{"compound": "Zr3Ir2Cu", "space_group": "Cmmm", "system": "-4.5% axial strain in the [001] direction", "method": "WC", "DOS near E_F (about ±0.2 eV) [states/eV per atom]": 0.747}
{"compound": "UAuGa", "space_group": "P63/mmc", "method": "DFT (r2SCAN)", "DOS near E_F (about ±0.2 eV) [states/eV per atom]": 0.667, "spin polarization P close to the Fermi level [%]": 46.55, "highest spin magnetic moment among all atomic sites [Bohr magnetons]": 2.509}
{"compound": "Cu2Au3Sn", "space_group": "Cmmm", "system": "lattice fixed to that of Cu2In3Sn", "method": "hybrid DFT (HSE06)", "DOS near E_F (about ±0.2 eV) [states/eV per atom]": 0.270}
{"compound": "Hf2ZrTiSi4", "space_group": "Pm", "method": "DFT-PBEsol", "DOS near E_F (about ±0.2 eV) [states/eV per atom]": 0.264}
{"compound": "AuNi2InSn4", "space_group": "P-3m1", "system": "-1% (11-20) biaxial strain", "method": "optB88-vdW", "DOS near E_F (about ±0.2 eV) [states/eV per atom]": 0.417}
{"compound": "Ca2Ir4CdSi3", "space_group": "P-4m2", "method": "N12-SX", "DOS near E_F (about ±0.2 eV) [states/eV per atom]": 0.233}
{"compound": "Bi5As4Te", "space_group": "Immm", "method": "BEEF-vdW", "DOS near E_F (about ±0.2 eV) [states/eV per atom]": 0.391}
{"compound": "RuPt", "space_group": "P4/mmm", "system": "+3.38% [001]/[100] shear strain", "method": "DFT-PBEsol", "DOS near E_F (about ±0.2 eV) [states/eV per atom]": 1.343, "Fermi-surface average of v_F [10⁵ m/s]": 4.806, "energy relative to the unstrained structure [meV/atom]": 11.77, "τ [GPa]": 7.718}
{"compound": "Ba2SnSb2", "space_group": "Immm", "system": "lattice fixed to that of Ba2SnBi2", "method": "OFR2", "DOS near E_F (about ±0.2 eV) [states/eV per atom]": 0.416}
{"compound": "Fe2Ir", "space_group": "C2/m", "method": "DFT-PBEsol", "DOS near E_F (about ±0.2 eV) [states/eV per atom]": 1.098, "spin polarization P close to the Fermi level [%]": -1.88, "highest spin magnetic moment among all atomic sites [Bohr magnetons]": 2.448}
{"compound": "In7Te", "space_group": "Fm-3m", "system": "+1.6% axial strain in the [111] direction", "method": "DFT (r2SCAN)", "remark": "doubtful: the k-mesh, or the interpolation on it, may be too coarse", "DOS near E_F (about ±0.2 eV) [states/eV per atom]": 0.353, "energy relative to the unstrained structure [meV/atom]": 1.043, "uniaxial stress (tension positive) [GPa]": 0.792}
{"compound": "ZrNbMn2Ge2", "space_group": "P4mm", "system": "lattice fixed to that of ZrNbV2Ge2", "method": "v2-sregTM", "DOS near E_F (about ±0.2 eV) [states/eV per atom]": 0.554, "spin polarization P close to the Fermi level [%]": -13.30, "highest spin magnetic moment among all atomic sites [Bohr magnetons]": 2.401}
{"compound": "LaCoO3", "space_group": "P4/mbm", "method": "WC", "DOS near E_F (about ±0.2 eV) [states/eV per atom]": 0.823, "spin polarization P close to the Fermi level [%]": -78.03, "highest spin magnetic moment among all atomic sites [Bohr magnetons]": 1.289}
{"compound": "NiAuIn", "space_group": "Imma", "method": "DFT-PBEsol", "DOS near E_F (about ±0.2 eV) [states/eV per atom]": 0.472}
{"compound": "Sn3Se2Te4", "space_group": "P-6m2", "system": "lattice fixed to that of Mo3Se2Te4", "method": "rVV10", "DOS near E_F (about ±0.2 eV) [states/eV per atom]": 0.672}
{"compound": "Mn2AlB2 MAB phase", "space_group": "Cmmm", "system": "+2% uniaxial strain along [001]", "method": "MVS", "DOS near E_F (about ±0.2 eV) [states/eV per atom]": 0.612, "spin polarization P close to the Fermi level [%]": -36.91, "highest spin magnetic moment among all atomic sites [Bohr magnetons]": 2.449, "expt.": "unstrained Mn2AlB2 (Cmmm): ordered moment = 0.71 μB (for Mn, 1.6 K, neutron powder diffraction)"}
{"compound": "Fe5Zn", "space_group": "Cmmm", "method": "DFT (r2SCAN)", "DOS near E_F (about ±0.2 eV) [states/eV per atom]": 0.432, "spin polarization P close to the Fermi level [%]": -27.72, "highest spin magnetic moment among all atomic sites [Bohr magnetons]": 2.717}
{"compound": "Pd5Cu3", "space_group": "P4/mmm", "system": "+2.25% [100]/[001] shear strain", "method": "rVV10", "DOS near E_F (about ±0.2 eV) [states/eV per atom]": 1.091}
{"compound": "YSc2P3", "space_group": "I4/mmm", "method": "DFT-PBEsol", "DOS near E_F (about ±0.2 eV) [states/eV per atom]": 0.129, "Hill shear modulus [GPa]": 63.28, "polycrystalline Young's modulus (Hill) [GPa]": 156.2, "elastic constant C11 [GPa]": 176.5, "elastic constant C12 [GPa]": 83.58, "elastic constant C13 [GPa]": 32.03}
{"compound": "GeSiC", "space_group": "Ima2", "method": "SOGGA", "DOS near E_F (about ±0.2 eV) [states/eV per atom]": 0.386}
{"compound": "MgCd3Se3Te", "space_group": "Pmm2", "system": "+1% (001) biaxial strain", "method": "DFT (r2SCAN)", "remark": "doubtful: the average over energy may be far from the value at the Fermi level itself, and can even change the other way", "DOS near E_F (about ±0.2 eV) [states/eV per atom]": 0.115}
{"compound": "Mn2Ir2Co2GaSi", "space_group": "P-4m2", "method": "DFT (LDA)", "DOS near E_F (about ±0.2 eV) [states/eV per atom]": 0.361, "spin polarization P close to the Fermi level [%]": 95.11, "highest spin magnetic moment among all atomic sites [Bohr magnetons]": 3.187, "magnetocrystalline anisotropy energy density (positive for an easy axis) [MJ/m³]": -0.221, "orbital moment of the most magnetic element [Bohr magnetons]": 0.074}
{"compound": "BaCo2Pb2", "space_group": "I4/mmm", "method": "MS0", "DOS near E_F (about ±0.2 eV) [states/eV per atom]": 0.799, "spin polarization P close to the Fermi level [%]": -43.24, "highest spin magnetic moment among all atomic sites [Bohr magnetons]": 1.822}
{"compound": "MgLaAgGa2", "space_group": "I-4m2", "method": "r2SCAN-L", "DOS near E_F (about ±0.2 eV) [states/eV per atom]": 0.464}